Computed values

Compound  Space group  Functional  r2SCAN band gap with spin-orbit coupling [eV]  observed
Li3PbF7  Cm  r²SCAN+SOC  3.50  -
osarsite (OsAsS)  -  r²SCAN+SOC  1.16  band gap 1.3 eV (powder, 300 K, optical)
BiAsO4  Pmn21  r²SCAN+SOC  2.84  -
LiNbFeGe  F-43m  r²SCAN+SOC  0.86  -
K2BaZn2O4  C2/m  r²SCAN+SOC  2.33  -
C7H4BrNO3  P21/c  r²SCAN+SOC  2.54  -
YbAlPO  Pmc21  r²SCAN+SOC  0.00  -
UO2(O2)·4H2O  C2/c  r²SCAN+SOC  2.36  -
C15H14BrN3O2S  P-1  r²SCAN+SOC  2.37  -
InAlAs2  R3m  r²SCAN+SOC  1.02  -
Tl4BiCl7  C2/m  r²SCAN+SOC  1.58  -
K2SrP2O6  C2/m  r²SCAN+SOC  5.45  -
Rb2BaTa2O7  I4/mmm  r²SCAN+SOC  2.59  -
Fr2CaSnCl6  Fm-3m  r²SCAN+SOC  3.83  -
SiO2  Pna21  r²SCAN+SOC  6.45  SiO2 (hexagonal, P3121): band gap 8.9 eV (direct)
Ba2NiH6  Cmce  r²SCAN+SOC  1.29  -